Calculated properties

When a two-dimensional crystal of ordered SnPtS₂Te₁.₅Se₀.₅ (uniaxial strain of +3% parallel to the shortest primitive vector) is calculated with DFT (PBEsol), the cell parameter a is 7.495 Å, the lattice parameter b is 13.17 Å, the mean nearest-neighbour distance is 2.522 Å, the distance between the outermost atomic planes is 3.545 Å, the distance from tellurium to the closest atom in its first coordination shell is 2.660 Å and the maximum first-shell Te–neighbour separation r_max is 2.901 Å.

When a two-dimensional crystal of ordered Ge₀.₅Sn₀.₅I₂ (biaxial strain ε_∥ = -0.75%) is calculated with DFT (PBE) (remark: doubtful), the hole effective mass m_h* harmonically averaged over directions is 1.226 m_e.

When SnO2 in C2 (-1% biaxial strain in the (001) plane) is calculated with DFT (PBEsol), the cell parameter a is 8.610 Å, the lattice parameter b is 13.99 Å, the c lattice constant is 5.788 Å, the density is 3.129 g/cc, the mean nearest-neighbour distance is 1.948 Å and the distance from oxygen to the closest atom in its first coordination shell is 1.939 Å. Experimentally, unstrained SnO2 (phase not stated) has a density of 6950 kg/m³ (tetragonal).

We ran vdW-DF-cx on monoclinic Ge₂O₆Sn in C2 and found that its electron band mass is 0.48 m_e.

We ran PET-OMat-S (machine-learned potential) on cubic elemental iron (Fe) in Fm3̄m and found that its Voigt–Reuss–Hill shear modulus is 99.55 GPa, its polycrystalline Young's modulus (Hill) is 227.8 GPa, its elastic modulus C11 is 166.4 GPa, its elastic modulus C12 is 76.93 GPa, its elastic modulus C44 is 168.6 GPa and its Poisson's ratio (Voigt–Reuss–Hill average) is 0.144. Experimentally, Fe (Im-3m) has a shear modulus of 82 GPa (polycrystal, electrolytic), a Young's modulus of 210 GPa (welded) and a Poisson's ratio of 0.293 (293 K).

When rhombohedral indium gallium zinc oxide (InGaZnO₄) in R3m (-1.2% (0001) biaxial strain) is calculated with DFT (PBEsol), the lowest zone-center optical phonon frequency (negative if imaginary) is 85.09 1/cm.

We ran DFT (PBEsol) on tetrataenite (FeNi) (relaxed from Cmmm) and found that its mean atomic volume is 11 Å^3/atom. In the lab, it shows a volume of 11.49 Å³/atom (diffraction).

We ran SCAN on rhombohedral IMgNZn in R3m and found that its theoretical bandgap energy is 0.0 eV.

When tetragonal Co₃Ni₃PtW in P4̄m2 (ε_[110] = -2%, uniaxial) is calculated with CHGNet 0.3.0 (machine-learned potential), the mean atomic volume is 12 Å^3/atom.

When orthorhombic Cs₂MnTe₂ in Ibam is calculated with MACE-MPA-0 (machine-learned potential), the mean atomic volume is 45 Å^3/atom. In experiments on Cs2MnTe2 (Ibam), the volume is 43.20 Å³/atom (diffraction).

We ran DFT-LDA on rhombohedral LuO₆Y₃ in R3 (+3.6% (0001) biaxial strain) and found that its electron band mass is 0.46 m_e.

We ran MACE-MPA-0 (machine-learned potential) on hexagonal CrMo₂N₄V in P6̄m2 and found that its elastic modulus C44 is 166.8 GPa, its Poisson's ratio (Voigt–Reuss–Hill average) is 0.293, its polycrystalline P-wave velocity is 8.939 km/s, its v_t (polycrystal) is 4.838 km/s and its elastic Debye temperature θ_D is 764.4 K.

We ran rSCAN on monoclinic hafnium germanate (HfGeO₄) in C2/m (with the lattice vectors of HfTiO₄) and found that its theoretical bandgap energy is 4.0 eV.

We ran PET-OMat-S (machine-learned potential) on orthorhombic TaW₄ in Fmmm and found that its lowest zone-center optical phonon frequency (negative if imaginary) is 76.28 1/cm.

When Ba2LaCu2VO8 in P4/mmm is calculated with DFT (PBE), the theoretical bandgap energy is 0.0 eV.

When tetragonal Al₂NiRu in P4/mmm (at p = 6 GPa) is calculated with rSCAN, the average DOS within approximately ±0.2 eV of the Fermi level is 0.330 states/eV per atom.

We ran RPBE on tetragonal ordered GaP₀.₈Sb₀.₂ in I4̄ (remark: doubtful: it includes the strain energy of another functional's geometry) and found that its formation energy is -0.3 eV per atom.

When tetragonal CuFPSn in P4/mmm is calculated with DFT (PBEsol), the bulk elastic modulus is 81 GPa.

We ran MACE-MPA-0+D3(BJ) (machine-learned potential) on beta-indium(II) selenide in P6₃/mmc (+1.6% (0001) biaxial strain) and found that its energy difference ΔE with respect to the unstrained lattice is 3.979 meV/atom and its half-trace of the in-plane stress tensor (compression negative) is 1.263 GPa.

We ran r²SCAN+rVV10 on tetragonal ordered In₀.₅Al₀.₅P in P4̄m2 (ε_[001] = +1%, uniaxial) and found that its energy difference ΔE with respect to the unstrained lattice is 0.525 meV/atom and its longitudinal stress in uniaxial tension (+) or compression (−) is 0.740 GPa.

We ran DFT (PBE) on orthorhombic HfO₄Sn in Cmmm (remark: without LO-TO splitting) and found that its maximum zone-center phonon frequency (no LO-TO splitting) is 738 1/cm.

We ran DFT (PBEsol) on tetragonal Al₃Ga₂In₂Sb₇ in I4̄m2 and found that its theoretical bandgap energy is 0.4 eV.

We ran PET-OMAD-S (machine-learned potential) on orthorhombic CoSiV in Pnma (-3% (001) biaxial strain) and found that its mean atomic volume is 11 Å^3/atom. Measurements on unstrained CoSiV (Pnma) find a volume of 12.23 Å³/atom (293 K, diffraction).

When monoclinic ordered MoTe₀.₅S₁.₅ in Cm (ε_[001] = +3%, uniaxial) is calculated with DFT-LDA, the hole effective mass m_h* harmonically averaged over directions is 0.798 m_e.